First-principles data

MgBa₇Ge₈O₂₄ in #1 was studied in hybrid DFT (HSE06), where its volume equals 17.0 Å³/atom.
TaInBa₄O₈ in #65 was studied in DFT (r2SCAN), where its volume equals 16.6 Å³/atom.
SnAlV₆ in #200 was studied in DFT (r2SCAN), where its volume equals 15.1 Å³/atom.
CuLaBaS₃ in #62 was studied in DFT (r2SCAN), where its volume equals 23.8 Å³/atom.
Ag₄BiIn₃Se₈O₃₂ in #12 was studied in r2SCANh, where its volume equals 14.9 Å³/atom.
Within r2SCAN+rVV10, SnRb₂As₂ in #72 is found to have a volume of 35.9 Å³/atom. When it is measured, the volume is 36.15 Å³/atom (diffraction).
Within DFT (r2SCAN), CaTlI₃ in #63 is found to have a volume of 40.4 Å³/atom.
MgAsSe₃ in #12 was studied in r2SCAN+rVV10, where its volume equals 25.2 Å³/atom.
Within DFT (r2SCAN), Sc₁₀Ge₃Sb₃ in #38 is found to have a volume of 21.5 Å³/atom.
Within hybrid DFT (HSE06), LuRbO₂ in #166 is found to have a volume of 16.4 Å³/atom. Measurements on it find a volume of 15.98 Å³/atom (diffraction).
Within DFT (r2SCAN), AlGd₂Ge₆ in #12 is found to have a volume of 20.4 Å³/atom.
Zr₂ScSb in #63 was studied in r2SCAN+rVV10, where its volume equals 23.2 Å³/atom.
sodium hydrogen cyanamide (NaCN₂H) in #57 was studied in PBE0, where its volume equals 12.0 Å³/atom. In the lab, NaCN2H (Pbcm) shows a volume of 11.86 Å³/atom (diffraction).
Zr₅Sb₄ in #193 was studied in DFT (PBEsol), where its volume equals 21.5 Å³/atom.
NiZrGe in #62 was studied in DFT (r2SCAN), where its volume equals 15.5 Å³/atom.
Within DFT (r2SCAN), NbTa₅C₆ in #12 is found to have a volume of 11.1 Å³/atom.